Computed values

We ran AM05 on ordered Zr0.25Ti0.75O2 in #6 (ε_[100] = +2%, uniaxial) and found that its theoretical band gap is 2.78 eV. When Ga3Al3As2PSb3 in #157 (P31m ordering, 33% unlike pairs) is calculated with PBEsol0, the theoretical band gap is 1.48 eV. When MnTi2O4 in #227 is calculated with MS2, the theoretical band gap is 0.00 eV. When Sc2In2Al3N7 in #160 ((0001) biaxial strain, ε = -1%) is calculated with LDA, the theoretical band gap is 0.69 eV. We ran GGA-PBEsol on PbGeSi14 in #111 ((100) biaxial strain, ε = +1%) and found that its theoretical band gap is 0.00 eV. When yttrium tantalate in #115 (at a pressure of 3 GPa) is calculated with revTPSS, the theoretical band gap is 2.37 eV. When YTaO4 (P2/c) at ambient pressure is measured, the band gap is 5.1 eV (powder, absorption edge and luminescence excitation). When cubic perovskite BaFeO3 ((001) biaxial strain, ε = +1%) is calculated with HSE, the theoretical band gap is 0.00 eV. When ordered In0.75Ga0.25S in #156 (constrained to the In3GaSe4 lattice) is calculated with PBE+D3(BJ), the theoretical band gap is 0.43 eV. When W3ReS5Se3 in #156 is calculated with HSE, the theoretical band gap is 0.00 eV. We ran r²SCAN on a nanosheet of ordered PtS0.5Se1.5 (ε_biax = +4.8% in plane) and found that its theoretical band gap is 1.17 eV. When KNaH2 in P4/mmm (+4.5% shear strain between [110] and [001]) is calculated with HSE06@PBE, the theoretical band gap is 3.46 eV. When B2NAs in P-4m2 (+1% biaxial strain in the (110) plane) is calculated with HSE, the theoretical band gap is 0.89 eV. When KTlCl2 in #164 (constrained to the KTlBr2 lattice) is calculated with GW (G₀W₀@PBE), the theoretical band gap is 5.69 eV. We ran revPBE on WAsI in #187 (at a pressure of 1 GPa) and found that its theoretical band gap is 0.00 eV. When ordered PtGe0.25Si0.75 in #6 ((100) biaxial strain, ε = -3.6%) is calculated with PW91+SOC, the theoretical band gap is 0.00 eV. When MgCdIn4O8 in #216 is calculated with PBEsol+D3, the theoretical band gap is 1.20 eV. When ordered Sn0.2Ge0.8Te in #139 (at a pressure of 6 GPa) is calculated with r²SCAN, the theoretical band gap is 0.00 eV. When BST50 in #38 ((010) biaxial strain, ε = -1%) is calculated with GGA-PBE, the theoretical band gap is 2.05 eV. Measurements on Ba0.5Sr0.5TiO3 (alloy, Pm-3m) find an optical gap of 3.2 eV (film, spin-coated at 8000 rpm on Si(100), annealed 850 C, reflectance Tauc plot). When Pb4SSeTe2 in #160 ((0001) biaxial strain, ε = +3%) is calculated with LDA (remark: doubtful: the gap is so narrow that the bands may be crossed or inverted), the theoretical band gap is 0.05 eV. We ran HSE06@PBE on Rb2Ca2AsSb in #99 ((001) biaxial strain, ε = +1%) and found that its theoretical band gap is 2.09 eV. We ran HSE on Ba3ZrTi2O9 in #25 (at a pressure of 16 GPa) and found that its theoretical band gap is 3.57 eV. When zinc-blende CdS in F-43m is calculated with HSE06@PBE, the theoretical band gap is 1.98 eV. In the lab, it shows a band gap of 2.4 eV (zincblende, 300 K, direct). When HfSnSi2O8 in #119 is calculated with PBE0@PBE, the theoretical band gap is 5.52 eV. We ran MS2 on InGaAlSb3 in #156 (ε_[1-100] = +2%, uniaxial) and found that its theoretical band gap is 0.00 eV. When CoNiSi4 in #123 (at a pressure of 3 GPa) is calculated with GGA-PBEsol, the theoretical band gap is 0.00 eV. We ran GW (G₀W₀@PBEsol) on ordered PbS0.25Se0.75 in #25 (remark: doubtful: the step to a band edge, which was taken from another method's bands, may not hold here) and found that its theoretical band gap is 0.48 eV. We ran PBE+D3(BJ) on ordered MoS1.5Se0.5 in #25 ((010) biaxial strain, ε = +3.6%) and found that its theoretical band gap is 0.21 eV. In experiments on MoS1.5Se0.5 (alloy, P63/mmc), the optical gap is 1.79 eV (1 layer, photoluminescence). When Sn4GeSTe4 in R3m is calculated with optB88-vdW, the theoretical band gap is 0.36 eV. We ran GGA-PBEsol on K2LiMnF6 in Fm-3m and found that its theoretical band gap is 0.00 eV. When platinum diantimonide in #205 (constrained to the PtBi2 lattice) is calculated with HSE06+D3(BJ)-ATM, the theoretical band gap is 0.00 eV. In the lab, unstrained PtSb2 (Pa-3) shows a band gap of 0.11 eV (10 K). When AgIr3Ni2 in #156 (constrained to the RuIr3Ni2 lattice) is calculated with GGA-PBE, the theoretical band gap is 0.00 eV. We ran GGA-PBE on ordered In0.5Ga0.5As in #156 and found that its theoretical band gap is 0.00 eV. Experiment gives In0.5Ga0.5As (alloy, F-43m) a band gap of 0.72 eV (polycrystal, 300 K, direct, n = 5e16 to 2.5e18 cm-3, photoconductivity).